Computed values

chalcopyrite copper aluminum ditelluride, -2.25% strain along [001], no Poisson relaxation by B3LYP → calculated direct band gap 2.635 eV [expt.: unstrained CuAlTe2 (I-42d): band gap 2.06 eV]
pyrophyllite dehydroxylate (Al2Si4O11) by HSE06+D3 → volume 13.1 Å3/atom [expt.: volume 13.02 Å³/atom (diffraction)]
trigonal SrMn2Te3 (P-3m1, #164) by LDA (VWN) (remark: not the ground state) → net magnetic moment μ 1.63 Bohr magnetons per atom
monoclinic ordered BCl0.5Br2.5 (Pm, #6), at 2 GPa by PET-MAD-S 1.6+D3(BJ) (machine-learned potential) → volume 25.1 Å3/atom